Simulation summary

Fe₄Pd₂AlBi in R3m
functional: PET-OMat-S (machine-learned potential)
formation energy: 0.0 eV per atom

SrCaCd₄Bi₄ in P2/m
functional: PBEsol
formation energy: -0.4 eV per atom

CdHg₄S₄Te in R3m
functional: PBEsol
formation energy: -0.2 eV per atom

HfMo₂Si₆ in C222
functional: LAK
remark: doubtful: it includes the strain energy of another functional's geometry
formation energy: -0.3 eV per atom

MgB2TiO6 in R-3
functional: PBE
remark: doubtful: it includes the strain energy of another functional's geometry
formation energy: -2.7 eV per atom

Ba₂ZrSnO₆ in P4/mmm
functional: optB88-vdW
remark: doubtful: it includes the strain energy of another functional's geometry
formation energy: -3.1 eV per atom

MgTiO3 in P4mm
functional: LDA
formation energy: -3.1 eV per atom
lab value: MgTiO3 (R-3): formation enthalpy = -1570 kJ/mol, or -3.26 eV/atom (298 K, Kubaschewski's thermochemical tables)

B5P3As2 in R3m
functional: PBEsol
formation energy: -0.3 eV per atom

Ga2AlN3 in P3m1
functional: PBE+D3(BJ)
remark: doubtful: it includes the strain energy of another functional's geometry
formation energy: -0.8 eV per atom

ZrNiSi₄ in R3̄m
functional: PBEsol
formation energy: -0.5 eV per atom

TiAgAl2 in P4/mmm
functional: PET-OMat-S (machine-learned potential)
formation energy: -0.3 eV per atom

WSSe in P6̄m2
functional: vdW-DF-cx
remark: doubtful: it includes the strain energy of another functional's geometry
formation energy: -0.8 eV per atom

AgMgGa2Ge2 in P3m1
functional: PBEsol
formation energy: 0.0 eV per atom

ScGaP₂O₈ in P4̄
functional: revPBE
formation energy: -2.3 eV per atom

InAlNSb in P4̄m2
functional: r2SCAN
remark: doubtful
formation energy: -0.1 eV per atom

Ga₃AlN₃P in P3m1
functional: PET-MAD-S 1.6 (machine-learned potential)
formation energy: -0.5 eV per atom